Simulation summary

[DFT (PBE)] Ge3SSeTe (Cm), (010) surface, 8.0 Å film: valence band maximum below the vacuum level = 4.96 eV
[PBE+D3(BJ)] Zn2Ba3As4(010) surface (C2/m), 6.8 Å thin film: E_vac − E_F = 3.14 eV
[r2SCAN+D3(BJ)] Zr2HfS2Se2Te2 (C2): atomic volume = 27.1 Å^3/atom
[DFT (PBE)] CuAg3I4 (P-43m), H(i)^0, 32 atoms/cell: maximum host-atom displacement = 1.232 Å
[r2SCAN meta-GGA] NbTiGe4(110) surface (F222), 6.5 Å thin film: E_vac − E_F = 4.50 eV
[DFT-LDA] ordered ZnSe0.5Te0.5(11-20) surface (P3m1), 8.4 Å thin film: valence band maximum below the vacuum level = 5.75 eV
[DFT (PBEsol)] CSi7 (R3), As(Si) (site 2 of 3), 1/28 substitution: length of lattice vector a = 8.753 Å, length of lattice vector c = 5.644 Å, avg. dopant–NN distance = 1.991 Å, per-atom volume change ΔV/V_0 = 0.315 %
[r2SCAN meta-GGA] ZrTiO4 (Pmma), (100) surface, 5.8 Å film: valence band maximum below the vacuum level = 6.70 eV
[HSE06 hybrid DFT] geikielite (TiMgO3) (R-3), Sb(Ti), 1/8 substitution: total magnetization of the cell = 1 μ_B, highest spin moment of any atom = 0.229 μ_B
[HSEsol] tetragonal TiBaO3, O(i)^0, 30 atoms/cell: calculated largest gap near E_F = 3.297 eV, calculated energy gap between occupied and unoccupied states = 3.297 eV [observed: TiBaO3 (P4mm): band gap 3.3 eV (n-type)]
[revPBE] ordered In0.5Al1.5O3 (R3): mean high-frequency relative permittivity = 3.678
[MACE-MPA-0 (machine-learned potential)] AgYCaGe (C2/m): Hill-averaged shear modulus G_H = 23.50 GPa, modulus of elasticity (Hill average) = 61.32 GPa
[RPBE] ordered Ga0.5Al0.5BN2(11-20) surface (P3m1), 7.2 Å thin film (remark: doubtful: it includes the strain energy of another functional's geometry): specific surface energy = 0.38 J/m2
[Stillinger-Weber (force field)] beta-HgS: atomic volume = 25.1 Å^3/atom [observed: volume 25.05 Å³/atom (diffraction)]
[DFT-LDA] GeSe2(010) surface (Fdd2), 15.5 Å thin film: valence band maximum below the vacuum level = 5.92 eV
[r2SCAN meta-GGA] ordered CoSi0.5Ge0.5 (P21): ΔH_f = -0.24 eV/atom
[r2SCAN+rVV10] ordered Si0.5Ge0.5 (C2/c): electronic DOS in a window of about ±0.2 eV centered on the Fermi energy = 0.088 states/eV per atom
[rev-vdW-DF2] romarchite (SnO), free-standing 2D crystal, layer count 3: ⟨d_NN⟩ = 2.245 Å, vertical height h between the lowest and highest atoms = 12.14 Å, mean interlayer distance = 4.894 Å
[DFT (PBEsol)] zinc-blende CdSe: calculated largest gap near E_F = 0.474 eV, calculated energy gap between occupied and unoccupied states = 0.474 eV [observed: band gap 1.7 eV (sphalerite, 300 K, direct)]
[RPBE] Sn3Y(111) surface (Pm-3m), 8.0 Å thin film (remark: doubtful): electronic DOS in a window of about ±0.2 eV centered on the Fermi energy = 0.351 states/eV per atom
[vdW-DF-cx] WMoS3Te (P3m1), Sb substituting for W (next to 3 S and 3 Te), 1 in 6 (remark: doubtful): total magnetization of the cell = 0.002 μ_B, highest spin moment of any atom = 0.001 μ_B
[r2SCAN meta-GGA] Ni2PtFe(110) surface (Pmmm), 6.4 Å thin film: E_vac − E_F = 5.07 eV
[MACE-MPA-0 (machine-learned potential)] ordered Ge1.5Si1.5N4 (C2), v(Si)^0 (site 1 of 2), supercell size: 28 atoms, reference: pure elements: formation energy E_f = 9.29 eV
[DFT (PBEsol)] PtNiGe2 (Pmn21), (100) surface, 7.2 Å film: E_vac − E_F = 4.77 eV